Calculated properties

r2SCAN predicts that Cs<sub>2</sub>GaH<sub>3</sub>P<sub>4</sub>O<sub>14</sub> (space group P2<sub>1</sub>/c, no. 14) has a formation energy relative to the convex hull of 0.0 meV per atom, an E<sub>coh</sub> per atom of 4.86 eV atom⁻¹ and a mass per unit volume of 3.36 g/cc.

r2SCAN gives EuBi<sub>2</sub>O<sub>4</sub>Br (space group P4/mmm, no. 123) an average volume per atom of 18 Å3/atom. As measured, EuBi2O4Br (P4/mmm) has a volume of 17.46 Å³/atom (diffraction).